Calculated properties

Hf3PtSe8 (space group P-3m1), +0.8% biaxial strain in the (0001) plane
functional: r2SCAN+D3(BJ)
min. optical phonon freq. at Γ (imag. as negative): 15.20 cm^-1

Cd₄S₃Se (space group Pmm2)
functional: SOGGA
remark: doubtful
static refractive index n(0) averaged over directions: 2.641
measured: CdSe0.25S0.75 (alloy, P63mc): refractive index = 2.32 (film, transmission)

AlScPAs (space group R3m)
functional: DFT-PBEsol
remark: without LO-TO splitting
highest-frequency Γ mode without LO–TO splitting: 415 cm^-1

GeSb₂Te₄ (space group R3m), uniaxial ε_[11-20] = +3%, ε⊥ = 0
functional: rVV10
min. optical phonon freq. at Γ (imag. as negative): 28.74 cm^-1

Ca2PdRh (space group Fm-3m)
functional: revTPSS
formation energy per atom: -0.33 eV/atom

ZnMgSeTe (space group R3m)
functional: SevenNet-l3i5 (machine-learned potential)
remark: without LO-TO splitting
highest-frequency Γ mode without LO–TO splitting: 258 cm^-1

GaSc₄N₅ (space group I4/m)
functional: DFT-PBEsol
hole effective mass (harmonic mean over directions): 0.390 m₀
GH: 142.2 GPa
Young's modulus E in the Hill approximation: 348.6 GPa
elastic stiffness coefficient c11: 382.4 GPa
elastic stiffness coefficient c12: 132.0 GPa

IrCoTi₂La (space group Cmcm)
functional: vdW-DF-cx
remark: doubtful: it includes the strain energy of another functional's geometry
mixing energy relative to LaTi₂Ir₂ and LaTi₂Co₂ in the I4/mmm structure: -10.51 meV per atom

Bi₂Sc₆SbS₃ (space group C2/m), +1.6% [010] uniaxial strain
functional: DFT-PBEsol
average volume per atom: 21.0 Å3/atom

Sb3GaP4 (space group P3m1)
functional: MACE-MPA-0 (machine-learned potential)
remark: without LO-TO splitting
highest-frequency Γ mode without LO–TO splitting: 322 cm^-1

V2B3 (space group Cmcm), +2% biaxial strain in the (001) plane
functional: r2SCAN+D3(BJ)
density of states within about 0.2 eV of the Fermi energy: 0.389 states/eV per atom
total energy per atom referenced to zero strain: 13.89 meV per atom
half-trace of the in-plane stress tensor (compression negative): 13.12 GPa

1T-HfS2 (space group P-3m1), +4.5% shear strain between [1-100] and [11-20]
functional: r2SCAN0
calculated Eg^dir: 3.537 eV

SnPb3Ge2Si2 (space group C2)
functional: vdW-DF-C09
remark: doubtful: it includes the strain energy of another functional's geometry
formation energy per atom: 0.28 eV/atom

RhLaP (space group I4₁md), -1.6% [110] uniaxial strain
functional: PBEsol+DMFT
largest local d moment surviving at long times in the paramagnet: 0.065 μ_B
max. instantaneous d moment: 1.180 μ_B
mass enhancement m*/m: 1.063

LaNi2Si (space group Pmmn)
functional: SOGGA
formation energy per atom: -0.68 eV/atom

SnRu₃Ti₂ (space group P-3m1)
functional: DFT-PBEsol
elastic stiffness coefficient c33: 375.5 GPa
elastic stiffness coefficient c44: 128.6 GPa
isotropic Poisson ratio (VRH): 0.277
longitudinal sound speed in the polycrystalline material: 6.337 km/s
isotropic aggregate VS: 3.518 km/s
Debye temperature derived from elastic moduli: 475.4 K

AlGa₂P₃ (space group I-4m2), under biaxial strain of +3% in the (001) plane
functional: DFT-PBEsol
total energy per atom referenced to zero strain: 14.37 meV per atom
half-trace of the in-plane stress tensor (compression negative): 3.689 GPa

SnSi₂ (space group I-4m2), under biaxial strain of +1% in the (001) plane
functional: DFT-PBEsol
average volume per atom: 24.6 Å3/atom

SrZnOTe (space group P63mc)
functional: r2SCAN+D3(BJ)-ATM
formation energy per atom: -1.84 eV/atom

3R-WS2 (space group R3m), at 0.5 GPa
functional: GFN1-xTB (tight binding)
remark: doubtful: it relaxed to a cell whose proportions differ from the given one's by over 8%
calculated VBM–CBM gap: 1.79 eV
measured: WS2 (3R, R3m) at ambient pressure: optical gap = 2.07 eV

CuAuMg₂ (space group Fm-3m)
functional: DFT-r2SCAN
average volume per atom: 16.3 Å3/atom

GaIn₃P₄ (space group P3m1)
functional: r2SCAN+D4+SOC
average volume per atom: 24.1 Å3/atom

Al₆Au₃AgSr₂ (space group P-6m2)
functional: PET-OMAD-S (machine-learned potential)
average volume per atom: 19.5 Å3/atom

Ga2S2Se (space group Cc)
functional: r2SCAN+SOC
average volume per atom: 23.3 Å3/atom

CsCuS (space group Cmcm)
functional: LDA+SOC
calculated Eg^dir: 1.540 eV

VSn2S6 (space group R-3)
functional: r2SCAN+D3(BJ)
D_calc: 4.155 g/cc
avg. NN distance rNN: 2.423 Å
unit-cell parameter a: 6.228 Å
c: 17.16 Å
⟨d⟩ from the V site to its 6 NNs: 2.382 Å

TiAu5 (space group Cmmm)
functional: DFT-PBEsol
average volume per atom: 16.8 Å3/atom

In₄Na₂I₃Cl₃ (space group C2)
functional: SCAN
remark: doubtful: it includes the strain energy of another functional's geometry
mixing energy relative to NaIn₂I₃ and NaIn₂Cl₃ in the Immm structure: -13.35 meV per atom

InGaS₂ (space group R3m)
functional: DFT-HSE06
average volume per atom: 22.1 Å3/atom

AgCu (space group P6/mmm)
functional: optB86b-vdW
remark: without LO-TO splitting
highest-frequency Γ mode without LO–TO splitting: 246 cm^-1

Zr4InAl (space group P-6m2)
functional: MACE-MPA-0 (machine-learned potential)
formation energy per atom: -0.30 eV/atom

NiAs-type TiAs, sheared by +1.5% between the [11-20] and [1-100] axes
functional: DFT-r2SCAN
density of states within about 0.2 eV of the Fermi energy: 0.754 states/eV per atom
average electron speed at the Fermi level: 3.135 10⁵ m/s
direction-averaged ωp: 3.467 eV
ρ0λ averaged over transport directions: 13.65 10⁻¹⁶ Ω m²
total energy per atom referenced to zero strain: 0.718 meV per atom
τ: 0.878 GPa